Relaxed structures from a DFT study of interstitial Zn in HfZrO4 (Cmmm)

They can include metastable forms and reference structures, such as a clean host or a free molecule. Learned potentials proposed many of the starting structures, and made any amorphous part.

A periodic cell (Hf12O48ZnZr12, charge +2), relaxed in r2SCAN with forces of up to 0.13 eV/Å left:
73
Lattice="6.855 -6.8707 0 -6.855 -6.8707 0 0 0 -9.7154" pbc="T T T"
Hf -3.477 -10.244 -9.677
Hf -6.797 -6.909 -9.679
O -2.07 -6.835 -9.69
Hf -0.018 -6.795 -9.689
Hf -3.407 -3.487 -9.691
O -1.351 -3.448 -9.69
O -1.386 -10.314 -9.624
O 4.82 -6.839 -9.62
O 0.061 -12.391 -8.117
Zr 0.066 -10.274 -8.095
O -3.431 -8.976 -8.065
O 3.412 -8.985 -8.116
O 0.021 -8.169 -8.117
Zr -3.438 -6.871 -8.078
Zr 3.364 -6.88 -8.096
O 0.05 -5.534 -8.087
O 3.369 -4.764 -8.117
O -3.466 -4.75 -8.087
Zr 0.017 -3.411 -8.079
O 0.011 -1.306 -8.066
Hf -0.03 -13.673 -6.478
O -1.309 -10.305 -6.475
O 1.365 -10.254 -6.468
Hf 3.448 -10.268 -6.479
O -4.788 -6.861 -6.483
O -2.086 -6.857 -6.473
Hf -0.015 -6.886 -6.481
O 2.067 -6.9 -6.47
O 4.74 -6.849 -6.479
Hf 3.46 -3.481 -6.477
O -1.336 -3.425 -6.474
O 1.366 -3.42 -6.482
Zr 0.042 -10.264 -4.855
O -3.431 -8.983 -4.879
Zr -3.466 -6.889 -4.881
Zr 3.39 -6.888 -4.857
O 0.042 -5.517 -4.889
O -3.463 -4.765 -4.886
Zr 0.043 -3.393 -4.881
O 0.009 -1.299 -4.879
O 0.061 -12.385 -4.835
O 3.427 -8.996 -4.823
O 0.008 -8.156 -4.823
O 3.375 -4.769 -4.835
Hf -3.468 -10.26 -3.267
O -1.378 -10.319 -3.308
Hf -6.806 -6.893 -3.267
O -2.09 -6.806 -3.269
O 4.814 -6.834 -3.312
Hf -0.063 -6.738 -3.282
Hf -3.36 -3.541 -3.279
O -1.331 -3.477 -3.269
O -4.759 -6.88 -3.214
O 1.338 -3.402 -3.215
O 1.34 -10.205 -3.111
O 2.095 -6.944 -3.113
Zn 1.72 -8.557 -1.841
O -0.096 -12.457 -1.612
Zr -0.278 -10.448 -1.598
O -3.379 -8.967 -1.62
O 3.574 -8.966 -1.63
O -0.141 -8.188 -1.629
Zr -3.384 -6.874 -1.614
Zr 3.729 -6.7 -1.597
O -0.007 -5.522 -1.612
O -3.414 -4.761 -1.612
O 3.519 -4.698 -1.612
Zr -0.036 -3.408 -1.613
O -0.047 -1.315 -1.619
O 1.319 -10.214 -0.129
O 2.116 -6.95 -0.139
O -4.752 -6.884 -0.018
O 1.331 -3.397 -0.018
